Calculations on Sn3SiO8 [Pmmm] (+1% biaxial strain in the (010) plane) with DFT (PBE) yield a V/N of 11.6 Å³ per atom.
Calculations on NiAg [R-3m, no. 166] with PET-OMat-S (machine-learned potential) yield a formation energy of 0.27 eV atom⁻¹.
With DFT-LDA, we obtain for CuPt-ordered InAs0.5Sb0.5 [R3m, no. 160] ((11-20) plane strained biaxially by +1.6%, remaining dimensions unchanged) (remark: doubtful) an electronic density of states near the Fermi level (within about 0.2 eV) of 0.034 states/eV per atom.
Calculations on ZrCoNiSi2 [I-4m2, no. 119] with PET-OMat-S (machine-learned potential) yield a Hill-averaged shear modulus GH of 79.22 GPa, an E_VRH of 205.2 GPa, an elastic constant C11 of 244.7 GPa, an elastic constant C12 of 106.1 GPa, an elastic constant C13 of 137.6 GPa and an elastic constant C33 of 257.8 GPa.
Calculations on CoAgCu6 [P4/mmm, no. 123] (biaxially strained by -3% in the (001) plane) with DFT (PBEsol) yield an electronic density of states near the Fermi level (within about 0.2 eV) of 0.631 states/eV per atom, a spin polarisation near the Fermi level of -62.49 % and a max. atomic spin moment ms of 1.327 μ_B.
Calculations on a free-standing 2D crystal of Mg2GeBr6 (in the Mg2SnBr6 lattice) with PW91 yield a valence band maximum below the vacuum level of 6.78 eV.
Calculations on Pb5Ge3O8 [Cm, no. 8] (at 1 GPa) with HSE06@PBE yield a calculated band gap Eg of 1.86 eV.
With rSCAN, we obtain for ordered TaWSe2.5Te1.5 [P3m1, no. 156] a calculated band gap Eg of 0.00 eV.
With DFT (PBEsol), we obtain for ordered CaZr0.5Ti0.5O3 [P4/mmm, no. 123] a length of lattice vector a of 3.990 Å, a lattice constant c of 7.919 Å, a crystal density of 4.153 g/cm³ and a mean nearest-neighbour distance of 2.106 Å.
With DFT (r2SCAN), we obtain for Na2VAlO4 [C2/m, no. 12] (ferromagnetically ordered) a calculated band gap Eg of 0.36 eV.
With DFT (PBE), we obtain for shandite-type Co3Sn2S2 (ferromagnetically ordered) a length of lattice vector a of 5.389 Å, a lattice constant c of 13.16 Å, a crystal density of 7.198 g/cm³ and a mean nearest-neighbour distance of 2.315 Å. Experimentally, Co3Sn2S2 (rhombohedral, R-3m) has a = 5.371 Å and a density of 7.25 g/cm³ (298 K, calculated from X-ray cell).
Calculations on CuZnAlSb2 [Pmmm, no. 47] with PBE+D3(BJ) yield a formation energy of 0.26 eV atom⁻¹.
With DFT (PBEsol), we obtain for ordered PbS0.25Se0.5Te0.25 [Cm, no. 8] (biaxially strained by -1.5% in the (100) plane) a length of lattice vector a of 14.62 Å, a lattice constant b of 4.275 Å, a lattice constant c of 7.392 Å, a crystal density of 8.358 g/cm³, a mean nearest-neighbour distance of 3.004 Å and a shortest Se nearest-neighbour distance of 3.022 Å.
Calculations on a free-standing 2D crystal of CuCl with GFN1-xTB (tight binding) yield an effective mass of electrons of 0.65 m₀.
Calculations on Li2CoTiO4 [P-1, no. 2] with DFT (r2SCAN) (remark: doubtful: it includes the strain energy of another functional's geometry) yield a formation energy of -2.39 eV atom⁻¹.
With WC, we obtain for InS [C2/m] an effective mass of electrons of 0.26 m₀. Experiment gives InS (orthorhombic, Pnnm) an electron mass of 0.4 m_e.
Calculations on SnGeO2 [P4/nmm] with DFT (r2SCAN) (remark: doubtful: it includes the strain energy of another functional's geometry) yield a formation energy of -1.21 eV atom⁻¹.
With PET-OMat-S (machine-learned potential), we obtain for V2GeO4F2 [Pnma] (+2% biaxial strain in the (100) plane) a V/N of 12.4 Å³ per atom. In experiments on unstrained V2GeO4F2 (Pnma), the volume is 11.33 Å³/atom (diffraction).
Calculations on BiFeO3 [R3c] (+2% biaxial strain in the (10-10) plane, other dimensions held) with DFT (r2SCAN) yield an electronic density of states near the Fermi level (within about 0.2 eV) of 0.323 states/eV per atom, a spin polarisation near the Fermi level of -34.34 % and a max. atomic spin moment ms of 3.673 μ_B. In experiments on BiFeO3 (R3c), the ordered moment is 3.9 μB (for Fe, give or take 0.2, including the spin that spreads onto neighbouring oxygen, at 5 K, by inelastic neutron scattering, on a single crystal).
With DFT (PBE), we obtain for NbW2MoSe8 [Pmm2, no. 25] (uniaxial strain ∥ [001]: -2%) (remark: doubtful: the average over energy may be far from the value at the Fermi level itself, and can even change the other way) an electronic density of states near the Fermi level (within about 0.4 eV) of 0.274 states/eV per atom.
With DFT-LDA, we obtain for Zr2Ti2CN3 [R-3m, no. 166] (biaxially strained by +1.5% in the (0001) plane) an electronic density of states near the Fermi level (within about 0.2 eV) of 0.351 states/eV per atom.
Calculations on Hg2Re2O7 [Fd-3m, no. 227] with DFT (PBE) yield an electronic density of states near the Fermi level (within about 0.4 eV) of 0.556 states/eV per atom, a spin polarisation near the Fermi level of -0.40 % and a max. atomic spin moment ms of 0.531 μ_B.
Calculations on Ba2ScTaO6 [P4/mmm, no. 123] (biaxially strained by +0.5% in the (110) plane) with DFT (PBE) yield a perpendicular strain ε⊥ along the (110) normal of -0.295 %.
Calculations on ordered Sn0.625Ge0.375 [Cm, no. 8] (uniaxial strain ∥ [010]: +3%) with DFT (PBEsol) yield an electronic density of states near the Fermi level (within about 0.2 eV) of 0.103 states/eV per atom, an E(ε) − E(0) of 5.592 meV per atom and a tension-positive uniaxial stress of 2.008 GPa.